We ran DFT (PBEsol) on AlBN2 (R3m) (+2% biaxial strain in the (0001) plane, other dimensions held) and found that its lowest optical phonon at the zone centre (negative if imaginary) is 300.2 cm⁻¹.
When CGeSn2 (P3m1) is calculated with PET-OMAD-S (machine-learned potential), the shear modulus (Hill average) is 31.42 GPa, the Young's modulus (Hill average) is 82.40 GPa, the elastic constant C11 is 103.4 GPa, the elastic constant C12 is 49.97 GPa, the elastic constant C13 is 51.80 GPa and the elastic constant C33 is 150.2 GPa.
We ran MS2 on CsCl-type nickel monoaluminide and found that its volume is 11.7 Å³ per atom. Measurements on it find a volume of 11.96 Å³/atom (diffraction).
When Mn2AlBi (Pmn21) is calculated with LAK, the net moment is 1.79 μB per atom.
We ran CHGNet 0.3.0 (machine-learned potential) on FeMn2Ni (P2/m) (-1.6% equibiaxial strain in (001)) and found that its energy relative to the unstrained cell is 5.546 meV/atom and its mean in-plane stress, positive in tension is -5.481 GPa.
When 2H-silicon carbide (P63mc) (+1.2% equibiaxial strain in (10-10)) is calculated with GW (G0W0 from PBE), the computed smallest direct gap is 4.928 eV. Experimentally, unstrained SiC (cubic, F-43m) has a smallest direct gap of 6.0 eV (300 K).
We ran GLLB-SC on K2NiF4-type O4Sr2Zr (-0.8% uniaxial strain parallel to [001]) and found that its computed band gap is 6.17 eV.
We ran vdW-DF on Ca2ScNbO6 (P4/mmm) and found that its computed band gap is 1.22 eV.
When lithium calcium silicate (P3121) (+2.4% strain along [0001], no Poisson relaxation) is calculated with PET-OMat-S (machine-learned potential), the energy relative to the unstrained cell is 3.689 meV/atom and the uniaxial stress, positive in tension is 4.374 GPa.
When C2Co3Ni (Pm) (+1.2% equibiaxial strain in (001)) is calculated with RPBE, the density of states within about 0.2 eV of the Fermi level is 0.704 states/eV per atom, the energy relative to the unstrained cell is 2.438 meV/atom and the mean in-plane stress, positive in tension is 3.438 GPa.
We ran MACE-MPA-0 (machine-learned potential) on InO3Sc (R3c) (biaxially strained by +1% in the (10-10) plane, cell otherwise fixed) and found that its energy relative to the unstrained cell is 2.750 meV/atom and its mean in-plane stress, positive in tension is 3.414 GPa.
When ordered Sc0.5Ga0.5N (R-3m) (+3% strain along [11-20], no Poisson relaxation) is calculated with SevenNet-l3i5 (machine-learned potential), the energy relative to the unstrained cell is 9.671 meV/atom and the uniaxial stress, positive in tension is 9.262 GPa.